Computed values

r²SCAN+D4 run on lutetium oxyfluoride (R-3m) finished: density = 8.50 g/cc, energy relative to competing phases = 124 meV atom⁻¹
DFT (r2SCAN) run on Ta2O4TeI (Cm) finished: total magnetic moment per atom = 0.00 Bohr magnetons per atom
DFT (r2SCAN) run on Tb₂TeO₆ (P312) finished: density = 7.21 g/cc
DFT (r2SCAN) run on KBaTe₄ (I422) finished: V/N = 39.0 Å³ per atom
hybrid DFT (HSE06) run on Tl₄(CO₃)F₂ (Cm) finished: calculated minimum direct energy gap = 3.10 eV
DD-r²SCANH with spin-orbit coupling run on BaAlO(BO₃) (P2₁2₁2₁) finished: calculated E_gap = 7.99 eV
hybrid DFT (HSE06) run on Cs16Lu5Al11O32 (P1) finished: enthalpy of formation = -2.59 eV/atom
DFT (r2SCAN) run on EuPd₂P₂ (I4/mmm) finished: shear modulus μ = 54 GPa, E = 141 GPa
DFT (r2SCAN) run on pyrochlore lutetium titanate (Fd-3m) finished: total magnetic moment per atom = 0.00 Bohr magnetons per atom
PET-MAD, harmonic (on a structure that the potential relaxed and DFT didn't) run on RbK5O3 (P4/nmm) finished: wavenumber of the lowest-lying q = 0 optical phonon computed with an ML potential (negative for an unstable mode) = 17 cm⁻¹, ω_max(Γ) (MLIP, no LO-TO splitting) = 352 cm⁻¹, lowest phonon frequency at cell-doubling wavevectors from a machine-learning potential (negative if imaginary) = -35 cm⁻¹, imaginary soft-mode frequency from an ML potential (most negative value, 0 if none) = -35 cm⁻¹, upper limit of the phonon spectrum predicted by an ML potential = 353 cm⁻¹
r²SCAN+rVV10 run on sodium trichloromercurate (I4mm) finished: total magnetic moment per atom = 0.00 Bohr magnetons per atom
DFT (r2SCAN) run on LiSb(BO3)2 (R-3) finished: V/N = 9.6 Å³ per atom
DFT (r2SCAN) run on Tm₄N₂S₃ (C2/m) finished: density = 7.33 g/cc, energy relative to competing phases = -11 meV atom⁻¹
r²SCAN+rVV10 run on mercurous sulfate (P2/c) finished: V/N = 16.4 Å³ per atom [observed: volume 16.59 Å³/atom (295 K, diffraction)]
r²SCAN+U run on Na3AgFe2O6 (P-3m1) finished: enthalpy of formation = -1.43 eV/atom
DFT (r2SCAN) run on GdZnPO (R-3m) finished: total magnetic moment per atom = 0.00 Bohr magnetons per atom
HSE06+D3 run on CaThN₂ (R-3m) finished: calculated E_gap = 2.12 eV
hybrid DFT (HSE06) run on KNaTiF6 (P4/nmm) finished: calculated minimum direct energy gap = 7.07 eV
DFT (r2SCAN) run on Li₂ReO₄ (I4₁md) finished: total magnetic moment per atom = 0.14 Bohr magnetons per atom
DFT (r2SCAN) run on Hg₃Au₂S₄ (Pban) finished: density = 8.21 g/cc, E_coh = 2.39 eV/atom
r²SCAN+D3 run on α-TiNI (Pmmn) finished: enthalpy of formation = -1.36 eV/atom
DFT (r2SCAN) run on NiVS₂ (P-3m1), spin-restricted finished: density = 5.41 g/cc, E_coh = 4.53 eV/atom, N(E_F) = 1.097 per eV per atom
DFT (r2SCAN) run on Y2Mn3RuGe4 (P-4m2) finished: enthalpy of formation = -0.64 eV/atom
DFT-PBE run on Ir3Al4Si3 (Im-3m) finished: total magnetic moment per atom = 0.00 Bohr magnetons per atom
r²SCAN+U+rVV10 run on Tl₂MnF₅·H₂O (Cmcm) finished: maximum local magnetic moment = 3.28 μB, μ_0M = 0.00 T, FM stabilisation energy against the most favourable competing order = -40 meV per magnetic atom
DFT (r2SCAN) run on CsScV₂O₇ (R3m) finished: V/N = 18.2 Å³ per atom
DFT (r2SCAN) run on MnTcF₆ (P4₂nm) finished: maximum local magnetic moment = 4.17 μB, μ_0M = 0.00 T, FM stabilisation energy against the most favourable competing order = -29.7 meV per magnetic atom
r²SCAN+U run on manganese sulfate (Pnma) finished: maximum local magnetic moment = 4.24 μB, μ_0M = 0.00 T, FM stabilisation energy against the most favourable competing order = -9.1 meV per magnetic atom [observed: MnSO4 (CrVO4 type): ordered moment 4.8 μB (for Mn, neutron diffraction)]
r²SCAN+rVV10 run on H₃₀Si₁₄C₆O₂₅ (P1) finished: calculated E_gap = 7.26 eV
DFT (r2SCAN) run on Ta₂GaC MAX phase (P6₃/mmc) finished: total magnetic moment per atom = 0.00 Bohr magnetons per atom
DFT (r2SCAN) run on K2Sr(SeO4)2 (R-3m) finished: density = 3.82 g/cc, energy relative to competing phases = -15 meV atom⁻¹, E_coh = 4.11 eV/atom
DFT (r2SCAN) run on Hf8Fe11Co4Zn (C2/m) finished: maximum local magnetic moment = 2.51 μB, μ_0M = 0.84 T, absolute spin polarisation at the Fermi level = 6 %, FM stabilisation energy against the most favourable competing order = 134 meV per magnetic atom